Calculated properties

crystal, space group, system, experiment, functional, remark, largest spin moment on one atom [μB]
eta-Mn3N2, I4/mmm, spins ferromagnetic, "Mn3N2 (I4/mmm): ordered moment = 3.4 μB (for Mn, 11 K, neutron powder diffraction)", AM05, doubtful: the result may owe much to the strain of another method's geometry, 2.947
Cu₂GaVS₄, "I4̄, #82", -, -, WC, -, 1.877
Cu₂CoSnS₄, "Fmm2, #42", -3% uniaxial strain along [010], -, HSE06, -, 2.399
BaLa₂FeS₅, "I4/mcm, #140", spins ferromagnetic, -, revM06, -, 3.525